At the Stillinger-Weber (force field) level, Hg₃Zn₃SSe₅ [P3m1, no. 156] (+1.2% (0001) biaxial strain) shows an elastic strain energy of 2.544 meV per atom and an average in-plane stress (tensile positive) of 1.367 GPa.
According to r²SCAN, Mg₄SiGe₃P₂As₆ [P1, no. 1] (+0.75% uniaxial strain parallel to [001]) has a lattice parameter along the a axis of 6.809 Å, a unit-cell parameter b of 6.847 Å, a cell length c of 8.401 Å, a theoretical density of 3.747 g/cm³, a mean NN distance of 2.404 Å and a shortest As nearest-neighbour distance of 2.357 Å.
At the WC level, the sodium niobium oxide NaNbO₃ [Pm3̄m, no. 221] (remark: doubtful) shows a hole effective mass mh* harmonically averaged over directions of 1.592 m₀.
According to WC, the Fe-Pd-Ni compound FePd₂Ni [P2/m, no. 10] has a net magnetization of 1.10 μB per atom.
At the rev-vdW-DF2 level, C6H8As2O4S [P21/m] shows a calculated lowest direct band-gap energy E_dir of 1.215 eV.
At the LDA level, the hafnium titanium cobalt silicide HfTiCoSi₂ [I4̄m2, no. 119] (remark: without LO-TO splitting) shows an ω_max(Γ) of 557 cm⁻¹.
At the MACE-MPA-0 (machine-learned potential) level, the Sc-Rh-Pd compound Sc₅RhPd₄ [P4/mmm, no. 123] (+1% (100) biaxial strain) shows a mean atomic volume of 18.0 Å^3/atom.
At the r²SCAN level, marcasite FeS2 [Pnnm] shows a theoretical density of 4.929 g/cm³, a mean NN distance of 2.213 Å, a lattice parameter along the a axis of 4.428 Å, a unit-cell parameter b of 5.401 Å, a cell length c of 3.380 Å and a mean distance between the sulfur site and the 4 closest atoms of 2.232 Å. Measurements on it find a density of 4.887 g/cm³ (marcasite) and a = 4.445, b = 5.425, c = 3.386 Å (diffraction, on the paper's own axes).
According to PBEsol, the hafnium niobium vanadium nitride HfNbV₂N₄ [P4/mmm, no. 123] has a mean atomic volume of 9.9 Å^3/atom.
According to r²SCAN, Y₂Si₂O₇ [C2/m, no. 12] (lattice fixed to that of La₂Si₂O₇) has a calculated lowest direct band-gap energy E_dir of 4.777 eV.
At the HSE06+BSE level, paratellurite (TeO₂) (+3% (001) biaxial strain) shows a binding energy Eb of the lowest-energy direct exciton of 0.499 eV, a reflectance R at λ = 589 nm of 18.48 % and a n at 589 nm of 2.508. Experiment gives unstrained TeO2 (P41212) a refractive index of 2.35.
At the HSE06 level, Ga₂SeTe₂ [Imm2, no. 44] (+2.25% uniaxial strain parallel to [100]) shows a longest center-to-vertex distance in the Te coordination polyhedron of 2.687 Å and an average strain perpendicular to the loading direction of -0.435 %.
According to HISS, the calcium magnesium zinc silicide CaMgZnSi₂ [I4̄m2, no. 119] (lattice fixed to that of CaAgZnSi₂) has a c33 of 180.6 GPa, a c44 of 52.14 GPa, a Poisson's ratio (Voigt–Reuss–Hill average) of 0.246, an isotropic aggregate VP of 6.691 km/s, a vt (polycrystal) of 3.885 km/s and a Debye temperature derived from elastic moduli of 484.9 K.
According to HSE06, the Pt-Ni-Ag-Ru compound Pt₂Ni₂AgRu₃ [Pmm2, no. 25] has a density of states within about 0.4 eV of the Fermi energy of 0.757 states/eV per atom.
According to PBEsol, the Ti-Zr-Bi compound TiZr₆Bi [P3, no. 143] has a mean atomic volume of 21.6 Å^3/atom.
According to PBEsol, Sn4SiCGe4 [P1] (-0.5% biaxial strain in the (001) plane) has a calculated band gap Eg of 0.00 eV.